[r²SCAN] B2 FeCo (211): surface energy = 2.92 J/m²
[r²SCAN] Ra3Er2O5I2 (#139) (remark: 4f moments left out): net moment = 0.00 μB per atom
[revTPSS] TiTaSi (#70), Co at an interstitial site (Co_i): binding energy of one added Co atom = -2.21 eV, volume that one added Co atom takes up = 10.7 Å³, change of the cell's net moment with one Co atom added = 0.00 μB
[r2SCAN+rVV10] Bi24ZrSb7S48 (#1): shear modulus = 13 GPa, Young's modulus = 36 GPa
[r²SCAN] Zr4GaC3 (P63/mmc), (10-12) surface: surface energy = 2.26 J/m²
[r2SCAN+rVV10] Hg2CdZnS4 (I-42m): net moment = 0.00 μB per atom
[r2SCAN+rVV10] Cd12Zn3NiTe16 (#42): volume = 32.6 Å³ per atom
[r2SCAN+D4] Gd2SeBr2 (#166): energy of formation = -2.00 eV per atom
[r2SCAN+rVV10] Hg2CdS3 (#36): bulk modulus = 62 GPa
[HSE] Sn2As2Te5 (#164): computed least direct gap = 0.31 eV, computed band gap with spin-orbit coupling = 0.14 eV
[r2SCAN+rVV10] MnPt2Al4 (R-3m): bulk modulus = 153 GPa
[HSE] Mg7GaV8O16 (#2): computed band gap = 0.81 eV
[RPBE] Zn3Te2Se (Cc), (010) surface (remark: relaxed again to a volume 9% larger than its try's): adsorption energy of H by RPBE = 1.64 eV
[G0W0 with spin-orbit coupling] AgZn2InTe4 (I-42m): computed band gap = 1.40 eV
[RPBE] Pd6AgHg5 (001) (#10) (remark: relaxed again to a volume 9% larger than its try's): adsorption energy of O by RPBE = 2.17 eV, adsorption energy of CO by RPBE = -0.82 eV, adsorption energy of O less that of CO by RPBE = 2.988 eV
[HSE] LuZnFeO4 (#10): energy of formation = -2.37 eV per atom
[r²SCAN] M-holmium tantalate (010) (remark: 4f levels left out): semilocal electron affinity = 3.29 eV, semilocal ionisation energy = 7.93 eV
[r²SCAN] Rh2HfGa (I4/mmm): volume = 15.3 Å³ per atom
[HSE06, as a correction to r2SCAN+rVV10] arsenic trisulfide (As2S3) (#2), (001) surface: ionisation energy by HSE06 at the most stable face = 6.05 eV, electron affinity by HSE06 = 4.26 eV
[r²SCAN] K2Sn3O7 (Pnma): bulk modulus = 96 GPa
[r2SCAN+rVV10] RhSbS (#198): volume = 18.4 Å³ per atom
[HSE] Sr2CeO4 (Pbam): energy of formation = -3.11 eV per atom
[optB86b-vdW] potassium metaantimonate (KSbO3) (#148): volume = 15.6 Å³ per atom [lab value: volume = 15.11 Å³/atom (diffraction)]
[r2SCAN0] Sc11Ga20TcO48 (#22): computed least direct gap = 4.51 eV, density = 5.43 g/cm³, energy above competing phases = 69 meV/atom